Calculated properties

ScSi2NbO8 (space group I-4m2) (using the LuSi2NbO8 cell parameters) was studied in DFT (PBEsol), where its average electron effective mass equals 1.96 m0. Within DFT (PBE), La5Cr3P (space group P63/mcm) is found to have an atomic volume of 29 Å3/atom. Within DFT (PBE), cubic Laves phase SrIr2 ([111] axis strained uniaxially by -3.6%) is found to have a strain energy Es of 13.42 meV per atom and a σ (uniaxial, tension positive) of -6.118 GPa. Bi2RuFeO6 (space group R3) (+1.6% (0001) biaxial strain) was studied in DFT (PBE), where its atomic volume equals 13 Å3/atom. Ni2In-type Co2Ge was studied in rev-vdW-DF2, where its mean density of states in a window of roughly ±0.2 eV centred on EF equals 1.078 states/eV per atom. Within DFT-LDA, SbNbAs2Br2 (space group P-6m2) (using the SbNbAs2Cl2 cell parameters) is found to have a mean density of states in a window of roughly ±0.2 eV centred on EF of 0.538 states/eV per atom. KLiH2Te2 (space group Pm) was studied in DFT (PBE), where its atomic volume equals 29 Å3/atom. Within PET-OMAD-S (machine-learned potential), Na3AsSe4 (space group I-43m) (using the Na3PSe4 cell parameters) is found to have a lowest zone-center optical phonon frequency (negative if imaginary) of 60.59 1/cm. TiW (space group Cmmm) was studied in DFT (PBE), where its lowest zone-center optical phonon frequency (negative if imaginary) equals 145.9 1/cm. ScInGa2O6 (space group P-3m1) was studied in SevenNet-l3i5+D3(BJ) (machine-learned potential), where its lowest zone-center optical phonon frequency (negative if imaginary) equals 94.33 1/cm. LiPdGa2 (space group Fm-3m) was studied in MACE-MPA-0 (machine-learned potential), where its atomic volume equals 15 Å3/atom. In experiments on LiPdGa2 (Fm-3m), the volume is 13.87 Å³/atom (diffraction). Within DFT (r2SCAN), TiSiO4 (space group Cmmm) is found to have a hole eff. mass (directional harmonic avg.) of 1.738 m0. ordered SnS0.5Te0.5 (space group C2/m) was studied in DFT (PBEsol), where its atomic volume equals 27 Å3/atom. Cd3SSe2 (space group P-3m1) was studied in MACE-MPA-0 (machine-learned potential), where its heat of formation equals -0.5 eV/atom. ScIn2GaO6 (space group R3) was studied in DFT (PBE) (remark: doubtful), where its hole eff. mass (directional harmonic avg.) equals 1.746 m0. YHf2Zr (space group Pmm2) was studied in DFT (r2SCAN), where its mean density of states in a window of roughly ±0.2 eV centred on EF equals 0.766 states/eV per atom, its mean magnitude of the group velocity on the Fermi surface equals 2.969 10⁵ m/s, its isotropic shear modulus μ (Hill approximation) equals 51.00 GPa, its Young's modulus E in the Hill approximation equals 127.0 GPa, its polycrystalline Poisson's ratio ν (Hill average) equals 0.244 and its polycrystalline longitudinal sound velocity equals 4.077 km s⁻¹. InGaPAs (space group Pmm2) ([010] axis strained uniaxially by +2.4%) was studied in SevenNet-l3i5+D3(BJ) (machine-learned potential) (remark: without LO-TO splitting), where its highest optical phonon frequency at Γ equals 334 1/cm. Within DFT (PBEsol), LiOs2AgO6 (space group R32) is found to have a heat of formation of -1.0 eV/atom. Within optB88-vdW, Pd2MnNiO4 (space group P2/m) (using the Pd2CoNiO4 cell parameters) is found to have a net magnetization of 0.5 μB/atom. tetragonal LaC2 (space group I4/mmm) was studied in DFT (PBEsol), where its mean density of states in a window of roughly ±0.2 eV centred on EF equals 0.340 states/eV per atom, its mean magnitude of the group velocity on the Fermi surface equals 7.398 10⁵ m/s, its isotropically averaged Drude plasma energy equals 5.741 eV, its intraband plasma frequency ωp (E ∥ ab) equals 5.337 eV, its free-carrier plasma energy in the c direction equals 6.474 eV and its direction-averaged resistivity scaling figure of merit (ρ0λ) equals 12.41 10⁻¹⁶ Ω m². Within DFT (PBEsol), ZrMoN2 (space group R-3m) (using the TiMoN2 cell parameters) is found to have an average nearest-neighbor distance of 2.111 Å and an average distance from the Zr site to its 6 nearest neighbors of 2.146 Å. Within DFT (PBE), SnGe7Si4 (space group Cm) ((010) biaxial strain, ε∥ = -2.25%, ε⊥ = 0) is found to have a calculated band-gap energy of 0.0 eV. Within MACE-MPA-0 (machine-learned potential), Zn4ZrP2As2 (space group P4/mmm) is found to have a lowest zone-center optical phonon frequency (negative if imaginary) of 27.33 1/cm. TiP (space group P63/mmc) was studied in DFT-LDA, where its atomic volume equals 15 Å3/atom.